As measured, Al (Fm-3m) at ambient pressure has a plasma energy of 14.76 eV (Drude fit to measurements, epsilon infinity taken as 1) and a product of resistivity and mean free path of 7.6 10⁻¹⁶ Ω m² (single crystal, by Fuchs' model, residual resistivity against thickness). r2SCAN predicts that Al (Fm-3m) (at 9 GPa) has a density of states within about 0.2 eV of the Fermi level of 0.323 states/eV per atom, a mean Fermi velocity of 15.57 10⁵ m/s, a Drude plasma energy (mean over directions) of 12.42 eV and a resistivity times mean free path, ρλ (mean over directions) of 5.448 10⁻¹⁶ Ω m².
HSE06@PBE predicts that OSr2Te (P4/mmm) has a theoretical band gap of 2.80 eV.